Simulation summary

SnO (tin monoxide) [Pmn21] by PBE+D3(BJ) → mean atomic volume 19 A^3/atom; vs lab value: SnO (P4/nmm): volume = 17.48 Å³/atom (diffraction)
ordered Sc0.5In0.5N [I41/amd] by DFT-LDA → mean atomic volume 12 A^3/atom
C38-type manganese aluminum germanide by GGA-PBEsol → mean atomic volume 14 A^3/atom; vs lab value: volume = 15.15 Å³/atom (diffraction)
AlMn3Ni4 [Im-3m] by GGA-PBEsol → mean atomic volume 12 A^3/atom
CsSc3Au2Te6 [C2/m] by PET-OMat-S (machine-learned potential) → mean atomic volume 32 A^3/atom
InAl5N6 [C2/m] by GGA-PBEsol → mean atomic volume 9 A^3/atom
Ruddlesden-Popper CoNdSrO4 [I4mm] by PET-OMat-S (machine-learned potential) → mean atomic volume 13 A^3/atom
ordered Sn0.5Ge0.5S [Cm] by PET-OMat-S (machine-learned potential) → mean atomic volume 23 A^3/atom
tetragonal silicon disulfide [I-42d] by GGA-PBEsol → mean atomic volume 22 A^3/atom; vs lab value: volume = 21.34 Å³/atom (diffraction)
ScAlO3 [R3c] by GGA-PBE → mean atomic volume 10 A^3/atom; vs lab value: ScAlO3 (Pnma): volume = 9.30 Å³/atom (283 K, diffraction)
ordered InSe0.75S0.25 [Cm] by PBE+D3(BJ) → mean atomic volume 28 A^3/atom
ZrNiGe2 [Pmn21] by GGA-PBE → mean atomic volume 16 A^3/atom
spinel CdIn2O4 [Fd-3m] by DFT-LDA → mean atomic volume 14 A^3/atom; vs lab value: volume = 13.75 Å³/atom (diffraction)
PdMnGe [P-62m] by GGA-PBEsol → mean atomic volume 14 A^3/atom; vs lab value: volume = 15.17 Å³/atom (diffraction)
ZrHf2CN2 [P-3m1] by GGA-PBE → mean atomic volume 12 A^3/atom
CdZn4Se5 [R3m] by PET-OMat-S (machine-learned potential) → mean atomic volume 25 A^3/atom
SiGe3 [P-4m2] by DFT-LDA → mean atomic volume 22 A^3/atom
ordered Cd0.5Zn0.5Te [P3m1] by GGA-PBEsol → mean atomic volume 31 A^3/atom
Al2SbAs [P-4m2] by PET-OMat-S (machine-learned potential) → mean atomic volume 27 A^3/atom
Li8HfO6 [R-3] by GGA-PBE → mean atomic volume 9 A^3/atom
B2 CoAl [Pm-3m] by EAM (force field) → mean atomic volume 11 A^3/atom
InAl2As3 [I-4m2] by PET-OMat-S (machine-learned potential) → mean atomic volume 25 A^3/atom
Ni4Pd [C2/m] by MEAM (force field) → mean atomic volume 12 A^3/atom
orthorhombic nickel monosilicide [Pnma] by GGA-PBE → mean atomic volume 12 A^3/atom; vs lab value: volume = 12.15 Å³/atom (diffraction)
Mn2P2As3Br2Cl [Cm] by rev-vdW-DF2 → mean atomic volume 22 A^3/atom
In3Ga2Sb5 [C2] by SevenNet-0+D3(BJ) (machine-learned potential) → mean atomic volume 32 A^3/atom
Hf3SnS8 [P-3m1] by r²SCAN+D3(BJ) → mean atomic volume 23 A^3/atom
HgTe [F-43m] by DFT-LDA → mean atomic volume 34 A^3/atom; vs lab value: volume = 33.85 Å³/atom (diffraction)
Sb2SeTe2 [R3m] by PBE+D3(BJ) → mean atomic volume 30 A^3/atom; vs lab value: Sb2SeTe2 (R-3m): volume = 30.32 Å³/atom (302 K, diffraction)
fcc calcium [Fm-3m] by GGA-PBEsol → mean atomic volume 41 A^3/atom; vs lab value: volume = 43.93 Å³/atom (298 K, diffraction)
Cs3RbPt2Cl12 [P-4m2] by MACE-MPA-0 (machine-learned potential) → mean atomic volume 33 A^3/atom
SnNi3 [P63/mmc] by SevenNet-l3i5 (machine-learned potential) → mean atomic volume 13 A^3/atom; vs lab value: volume = 12.89 Å³/atom (diffraction)